Simulation summary

DFT-PBEsol run on Hf2CoSi2 (space group C2/m), (010) surface, 3.8 Å film finished: WF = 4.46 eV
DFT-r2SCAN run on monoclinic BaHfWN4 (space group P2_1/m, monoclinic) (remark: doubtful) finished: mh* (harmonic average over directions) = 1.372 mₑ
r2SCAN+SOC run on HgZnSSe (space group Cm), N substituting for S (next to 1 Hg and 3 Zn), 1 in 9 (remark: doubtful: it includes the strain energy of another functional's geometry) finished: ΔE_sub = 3.32 eV
DFT-PBEsol run on Ni5Si, slab model of the (010) surface, thickness ≈ 11 Å, Co substituted for the outermost Ni finished: average DOS within approximately ±0.2 eV of the Fermi level = 1.308 states/eV per atom, spin polarization near the Fermi level = -54.69 %, maximum local spin moment = 1.538 μ_B
r2SCAN+D3(BJ) run on Ta2W3S8Se2 (space group Cm), sheet, 1 layer finished: VBM depth below vacuum = 5.84 eV
DFT-PBEsol run on InAl4N5 (space group I-4), (100) surface, 7.1 Å film finished: surface energy = 3.39 J/m2
DFT-HSE06 run on α-PbO2-type SnO2 (space group Pbcn) finished: V/N = 11.8 Å^3/atom; vs measured: SnO2 (P42/mnm): volume 11.97 Å³/atom (diffraction)
DFT-PBEsol run on M-YTaO4, substitutional vanadium on the Ta site, 1 out of 4 (remark: doubtful: two programs disagree under PBEsol) finished: ΔE_sub = 1.91 eV
r2SCANh run on monoclinic ZnWO4, substitutional Ca on the Zn site, 1 out of 4 finished: theoretical largest eigenvalue gap in the neighborhood of the Fermi level = 4.519 eV, theoretical electronic gap between occupied and empty levels = 4.519 eV
HSEsol+SOC run on InAlPSb (space group R3m), (11-20) surface, 10.5 Å film finished: theoretical Eg^dir = 1.303 eV
r2SCAN+D3(BJ) run on thortveitite-type Ca2As2O7, substitutional P on the As site, 1 out of 6 (remark: doubtful: it includes the strain energy of another functional's geometry) finished: ΔE_sub = -3.91 eV
DFT-PBEsol run on CuSbSe (space group P213), Mn substituting for Cu, 25% Mn finished: average DOS within approximately ±0.4 eV of the Fermi level = 0.470 states/eV per atom, spin polarization near the Fermi level = -23.06 %, total spin moment per cell = 2.017 μ_B, maximum local spin moment = 2.164 μ_B
sX-LDA run on hexagonal PbSe (space group P6_3/mmc, hexagonal), (11-20)-oriented surface, 8.4 Å thick layer (remark: doubtful: it includes the strain energy of another functional's geometry) finished: surface energy = 0.40 J/m2
DFT-HSE06 run on orthorhombic WMo3C4 (space group Pmn2_1, orthorhombic), (100)-oriented surface, 4.3 Å thick layer finished: theoretical bandgap = 0.00 eV
DFT-HSE06 run on trigonal Hf3ZrBi2As2 (space group P3m1, trigonal), substitutional Si on the As site (next to 6 Hf), 1 out of 8 finished: ΔE_sub = 0.70 eV
r2SCAN+rVV10 run on Rb2VF4 (space group I4/mmm), Cs substituting for Rb, 1 in 8 finished: ΔE_sub = 0.04 eV
SG4 run on orthorhombic Rb2Au2SeTe (space group Amm2, orthorhombic), (010)-oriented surface, 7.0 Å thick layer (remark: doubtful: the cells may differ in a second way, such as a distortion that only some of them made, so their differences needn't come from the stated change) finished: VBM depth below vacuum = 4.37 eV
DFT-HSE06 run on tetragonal BaSr2AlO4F (space group I4/mcm, tetragonal), substitutional Bi on the Sr site, 1 out of 8 finished: lattice parameter a = 6.955 Å, lattice parameter c = 11.18 Å, mean distance between the dopant and its 8 nearest neighbours = 2.725 Å, change in average atomic volume = 1.363 %
vdW-DF-C09 run on Sc3RuPt2, slab model of the (10-10) surface, approx. thickness: 12 Å, orientation: {211} (parent cubic basis), substitution: Pd for outermost Pt finished: WF = 3.09 eV
DFT-PBEsol run on MgScGa (space group Pnma), (001) surface, 4.1 Å film finished: theoretical bandgap = 0.00 eV
optB88-vdW run on hexagonal LaAgCuZn3 (space group P-6m2, hexagonal) finished: average DOS within approximately ±0.4 eV of the Fermi level = 0.471 states/eV per atom
DFT-HSE06 run on tetragonal AuAg5 (space group P4/mmm, tetragonal), (110)-oriented surface, 6.1 Å thick layer finished: theoretical bandgap = 0.00 eV
SevenNet-l3i5 (machine-learned potential) run on orthorhombic Mn4GaAl (space group Cmmm, orthorhombic) (remark: doubtful: it relaxed to a cell whose proportions differ from the given one's by over 8%) finished: V/N = 12.2 Å^3/atom
r2SCAN+rVV10 run on Nb4CrN5 (space group I4/m) finished: magnetization M = 0.27 μ_B/atom